CoNi₃Si₈ [No. 65], under +2.25% shear between [100] and [001] by r2SCAN meta-GGA → theoretical energy band gap 0.0 eV
orthorhombic GeS [No. 62] by GW (G0W0@PBEsol) → theoretical energy band gap 1.7 eV [experiment: band gap = 1.8 eV (300 K)]
InGaN₂ [No. 186], at 2 GPa by DFT (PBEsol) → theoretical energy band gap 0.3 eV [experiment: In0.5Ga0.5N (alloy, wurtzite, P63mc): band gap = 1.75 eV (film, 295 K, optical absorption)]
Nb₃AsP₂ [No. 9] by optB88-vdW → theoretical energy band gap 0.0 eV
B2 LiMg [No. 221], at 3 GPa by revPBE → theoretical energy band gap 0.0 eV
GeSi₃ [No. 156], (0001)-plane biaxial strain: +1.5% by DFT-LDA → theoretical energy band gap 0.3 eV
Si₃GeO₈ [No. 5] by HSE06 hybrid DFT → theoretical energy band gap 6.7 eV
Fe₂ScIn₃S₈ [No. 166], (0001)-plane biaxial strain: +0.75% by DFT (PBE) → theoretical energy band gap 0.0 eV
SnGeSi2O8 [Imm2] by DFT-LDA → theoretical energy band gap 2.6 eV
GeSi₂C₂Sn [No. 44], at 3 GPa by DFT-LDA → theoretical energy band gap 0.0 eV
Mo₂V₂S₇Se [No. 156] by PBE+D3(BJ) → theoretical energy band gap 0.0 eV
LuTaO₄ [No. 115] by GW (G0W0@PBE) (remark: doubtful) → theoretical energy band gap 2.6 eV